calcite CaCO3 (R-3c): calculated and measured properties

Electronic dielectric constant
- calculated, DFT-r2SCAN: 2.63
- calculated, r2SCAN+D3(BJ)-ATM: 2.634
- calculated, PBE+U: 2.722
- calculated, DFT-HSE06: 2.52
- calculated, revPBE+D3: 2.72
- calculated, r2SCAN, on the r2SCAN+rVV10 structure: 2.64
- calculated, DFT-PBE: 2.719
- calculated, HSEsol: 2.57
- calculated, BLYP: 2.68
- calculated, PBE0: 2.52
- calculated, r2SCAN+D3: 2.64
- calculated, DFT (LDA): 2.86
- calculated, r2SCAN shifted to the HSE06 gap: 2.6
- calculated, DFT-PBEsol: 2.794
- experiment: 2.17 (along c, infrared reflectance)
- experiment: 2.63 (in the basal plane, infrared reflectance)
- experiment: 2.182 (calcite, along c, extrapolated from visible refractive index, refractive index dispersion)

Lattice constant a
- calculated, rVV10: 5.036 Å
- calculated, AM05: 5.004 Å
- calculated, optB86b-vdW: 5.014 Å
- calculated, DFT-PBEsol: 5.006 Å
- calculated, DFT-PBE: 5.054 Å
- calculated, r2SCAN0: 4.98 Å
- calculated, vdW-DF2: 5.083 Å
- calculated, DFT-r2SCAN: 5.021 Å
- calculated, DFT-HSE06: 5.003 Å
- calculated, LAK: 5.01 Å
- calculated, DFT (LDA): 4.947 Å
- calculated, rev-vdW-DF2: 5.017 Å
- calculated, PBE0: 5.002 Å
- calculated, revPBE: 5.084 Å
- experiment: 4.989 Å (calcite, X-ray powder diffraction)
- experiment: 4.988 Å (calcite, 298 K, powder XRD)
- experiment: 4.98 Å (calcite, natural white calcite, minor impurities)

Lattice constant c
- calculated, optB88-vdW: 16.87 Å
- calculated, DFT-PBE: 17.24 Å
- calculated, DFT (LDA): 16.43 Å
- calculated, B3LYP: 17.26 Å
- calculated, revPBE+D3: 16.99 Å
- calculated, BLYP: 17.41 Å
- calculated, PBE0: 17.15 Å
- calculated, revPBE: 17.6 Å
- calculated, DFT-r2SCAN: 16.96 Å
- calculated, rVV10: 16.89 Å
- calculated, MS2: 17.06 Å
- calculated, DFT-HSE06: 17.13 Å
- calculated, DFT-PBEsol: 16.86 Å
- calculated, LAK: 16.97 Å
- experiment: 17.058 Å (diffraction)
- experiment: 17 Å (calcite)